## Nb$_7$O$_{12}$F$_9$ (space group R$\bar{3}$, #148)
r²SCAN results
volume: 15.4 Å^3/atom

## Ti$_3$Mg$_2$O$_8$ (space group P1, #1)
PBE0 results
static relative permittivity: 30.1

## Ta2AsTe (space group P-6m2)
r²SCAN results
crystal density: 12.13 g/cm³
signed distance to the hull of all other phases (positive above): 285 meV atom⁻¹
cohesive energy per atom: 5.49 eV/atom
total DOS at the Fermi energy: 0.57 per eV per atom

## ZnAc$_2$BaTe$_5$ (space group I4/mcm, #140), temperature: 900, bands: hse06, carriers: electrons, doping: 19
perturbation theory (r2SCAN) results
ε$_∞$ (AMSET input): 8.0

## alpha-TeO$_2$
r²SCAN results
compression modulus: 40 GPa
measured: bulk modulus 48.7 GPa (single crystal, resonant ultrasound down to 10 K)

## LuBiB$_{15}$C$_{11}$N$_{15}$H$_{26}$Te$_3$ (space group P1, #1)
r2SCAN+rVV10 results
crystal density: 2.95 g/cm³

## baddeleyite-type TiO$_2$ (space group P2$_1$/c, #14)
HSE06 results
volume: 9.6 Å^3/atom
measured: volume 8.68 Å³/atom (diffraction)

## AlGaAg$_2$Te$_4$ (space group I$\bar{4}$2m, #121), temperature: 300
Boltzmann equation in PET-MAD, on a structure that the potential relaxed and DFT didn't results
direction-averaged lattice thermal conductivity at 300 K from the phonon BTE with a machine-learning interatomic potential: 2.93 W/m-K
lattice thermal conductivity along the most conductive direction at 300 K from the Boltzmann transport equation with a machine-learned potential: 3.18 W/m-K
lattice contribution to the thermal conductivity at 300 K, minimized over direction (Boltzmann equation, ML interatomic potential): 2.42 W/m-K
ratio of κ$_L$ along the most conductive direction to that along the least conductive at 300 K (Boltzmann transport, ML interatomic potential): 1.31
mean phonon thermal conductivity κ$_{ph}$ at 300 K for isotopically pure material (Boltzmann transport, machine-learned force field): 2.95 W/m-K
mean relative phonon linewidth at 300 K (BTE, machine-learning potential): 2.13 %

## VPbO$_3$ (space group I4/m, #87)
r2SCAN+U results
crystal density: 7.10 g/cm³
signed distance to the hull of all other phases (positive above): 22 meV atom⁻¹

## (110)-oriented GaBeBO$_4$ surface (space group I2$_1$2$_1$2$_1$, #24)
r²SCAN results
remark: may be polar
E$_{surf}$: 2.34 J/m^2

## Al$_2$GaC (space group P3m1, #156)
r2SCAN, from the Fermi surface results
mean plasma frequency: 5.44 eV

## (012)-oriented IrScSe$_3$ surface (space group Pna2$_1$, #33)
r2SCAN+rVV10 results
remark: may be polar
E$_{surf}$: 0.87 J/m^2

## Mo$_2$O$_6$·H$_2$O (space group Cm, #8)
r²SCAN results
net magnetization: 0.00 μB per atom

## MgS2 (space group Pnnm)
r²SCAN results
remark: with a line 97% as strong at 300 cm⁻¹
wavenumber of the most intense infrared absorption band: 270 cm^-1

## GaGe$_2$AsTe$_6$ (space group R3, #146)
r2SCAN+rVV10 results
volume: 29.6 Å^3/atom

## Sr$_4$SiAs$_4$ (space group P$\bar{4}$3n, #218)
r2SCAN+rVV10 results
modulus of rigidity (G): 31 GPa
elastic modulus (E): 77 GPa

## La2TeI2 (space group R-3m)
r2SCAN+rVV10 results
heat of formation: -1.73 eV/atom

## HgAg$_2$SiSe$_3$S (space group Cm, #8)
HSE06+D3 results
heat of formation: -0.34 eV/atom

## (01$\bar{1}$5)-oriented AlBiSe$_2$ surface (space group R$\bar{3}$m, #166)
r²SCAN results
electron work function: 4.78 eV

## wurtzite AlAs (space group P63mc), (10-13) surface
r2SCAN+rVV10 results
E$_{surf}$: 1.09 J/m^2

## In$_2$NaN$_2$ (space group R$\bar{3}$m, #166)
r2SCAN+rVV10 results
theoretical bandgap: 0.16 eV

## Hf$_4$B$_4$BiS (space group P$\bar{6}$m2, #187)
r²SCAN results
modulus of rigidity (G): 113 GPa
elastic modulus (E): 279 GPa

## SnIn$_{22}$ZnO$_{32}$ (space group P$\bar{4}$2m, #111)
PBEsol results
volume: 14.1 Å^3/atom

## MgZn4O5 (space group P21)
r²SCAN results
modulus of rigidity (G): 43 GPa
elastic modulus (E): 119 GPa

## MoTiMgO$_6$ (space group P3, #143)
r2SCANh, of the electrons alone, at long wavelengths results
birefringence δ: 0.449
n: 2.139

## Al$_{32}$O$_{47}$ (space group C2, #5), wavelength: 193, thickness: 2000, diameter: 50, bias: 3, gap: HSE06, bands: semilocal
AMSET (on r2SCAN's bands) results
electron mobility (μ$_e$) in the PD: 264.0 cm²/(V s)
photodiode hole mobility μ$_h$: 17.0 cm²/(V s)

## Bi$_2$InCsSb$_2$ (space group Pnma, #62)
HSE06 results
theoretical smallest valence-to-conduction band separation at the same k-point: 0.45 eV

## Nb$_4$TaNi$_4$Sb$_3$O$_{24}$ (space group P$\bar{1}$, #2)
r2SCAN+U results
net magnetization: 0.00 μB per atom

## C$_2$F$_4$ (space group P2$_1$/c, #14)
the Bethe-Salpeter equation for an X-ray absorption spectrum (on r2SCAN's bands) results
σ$_{abs}$ at the first C K-edge XAS peak (BSE): 7.10 Mb

## LiSr2As (space group R3m)
r2SCAN+rVV10 results
crystal density: 3.28 g/cm³
signed distance to the hull of all other phases (positive above): 44 meV atom⁻¹
cohesive energy per atom: 3.01 eV/atom
total DOS at the Fermi energy: 0.03 per eV per atom

## SnNi$_2$Mg (space group Fm$\bar{3}$m, #225)
a learned potential, quasi-harmonic to first order, on a structure that the potential relaxed and DFT didn't results
direction-averaged linear CTE at 300 K (MLIP): 16.2 ppm/°C
mean linear thermal expansion coefficient from 300 to 1000 K predicted by a machine-learning potential: 16.9 ppm/°C
Grüneisen γ (300 K, ML potential): 2.17
thermal pressure coefficient at 300 K from a machine-learning potential: 5.91 MPa/K
axial thermal expansivity along a at T = 300 K using a machine-learned force field: 16.2 ppm/°C
linear thermal expansion coefficient along the b axis at 300 K from a machine-learned potential: 16.2 ppm/°C

## Dy2PS (space group R-3m)
r²SCAN results
heat of formation: -2.16 eV/atom